DFT results

| crystal | space group | case | observed | method | remark | result |
|---|---|---|---|---|---|---|
| lithium hexafluorogermanate | R3 | - | - | DFT (PBEsol) | doubtful | hole mass (harmonic mean over directions) 7.377 m_e |
| Bi4PbSrO8 | Cm | in the unit cell of BaSrBi4O8 | - | DFT (LDA) | - | hole mass (harmonic mean over directions) 3.033 m_e |
| wurtzite indium monophosphide | - | shear strain of +1.5% between the [0001] and [1-100] directions | InP (P63mc): hole mass 0.25 m_e (nanostructure, in the basal plane, magneto-photoluminescence up to 29 T) | OFR2 | - | hole mass (harmonic mean over directions) 0.174 m_e; energy relative to the unstrained cell 0.460 meV/atom; shear stress 0.394 GPa |
| BeHgZn3Te5 | Imm2 | - | - | DFT (r2SCAN) | - | hole mass (harmonic mean over directions) 0.236 m_e |
| C6H8O4 | P1 | at 2 GPa | - | DFT (r2SCAN) | - | hole mass (harmonic mean over directions) 3.724 m_e |
| TiSn2S6 | P-31m | - | - | r²SCAN+rVV10 | - | hole mass (harmonic mean over directions) 0.676 m_e; shear modulus (Hill average) 21.38 GPa; Young's modulus (Hill average) 53.56 GPa; elastic constant C11 127.2 GPa; elastic constant C12 39.41 GPa |
| ordered BaZr0.5Ti0.5N2 | P4mm | - | - | DFT (PBEsol) | - | hole mass (harmonic mean over directions) 0.458 m_e |
| C4H5N3O2 | P1 | - | - | rVV10 | - | hole mass (harmonic mean over directions) 1.477 m_e |
| magnesium carbodiimide | R-3m | (11-20) plane strained biaxially by -1.5%, remaining dimensions unchanged | - | mBJ | - | hole mass (harmonic mean over directions) 1.326 m_e |
| ZnSrBaP2 | Cmc21 | - | - | DFT (PBEsol) | - | hole mass (harmonic mean over directions) 0.333 m_e |
| dimagnesium silicate | P-3m1 | under biaxial strain of -1.6% in the (0001) plane | - | PBEsol+D3(BJ) | - | hole mass (harmonic mean over directions) 3.572 m_e |
| titanium nitride bromide | R-3m | - | - | r²SCAN+rVV10 | - | hole mass (harmonic mean over directions) 1.098 m_e |
| ordered NaIn0.5Al0.5Te2 | I-4 | - | - | LDA+SOC | - | hole mass (harmonic mean over directions) 0.351 m_e |
| In4Ca3O9 | R32 | - | - | DFT (r2SCAN) | doubtful | hole mass (harmonic mean over directions) 1.653 m_e |
| NiCaO3 | P63mc | - | - | DFT (PBEsol) | - | hole mass (harmonic mean over directions) 3.406 m_e |
| C7Cl5N | Pc | - | - | HSEsol | doubtful | hole mass (harmonic mean over directions) 3.060 m_e |
| In2Zn2N2SO | Pm | - | - | DFT (r2SCAN) | - | hole mass (harmonic mean over directions) 0.225 m_e |
| PtZrS4 | C2/m | - | - | r²SCAN+D3(BJ) | - | hole mass (harmonic mean over directions) 0.857 m_e; energy relative to the P2/m order -23.34 meV/atom |
| GaAg2NaCl6 | R3 | - | - | DFT (PBEsol) | doubtful | hole mass (harmonic mean over directions) 2.944 m_e |
| Ni2Li2TeO6 | C2/m | - | - | DFT (PBEsol) | not the ground state; doubtful | hole mass (harmonic mean over directions) 5.504 m_e |
| LaSeH | P-6m2 | - | - | DFT (r2SCAN) | - | hole mass (harmonic mean over directions) 0.431 m_e; median energy of the optical transitions 5.577 eV |
| aluminium nitride | Fm-3m | - | - | DFT (PBEsol) | - | hole mass (harmonic mean over directions) 0.581 m_e |
| InB2Al4N7 | R3m | - | - | DFT (PBEsol) | - | hole mass (harmonic mean over directions) 0.718 m_e |
| AlGdH6 | R-3m | - | - | TASK | doubtful | hole mass (harmonic mean over directions) 0.618 m_e |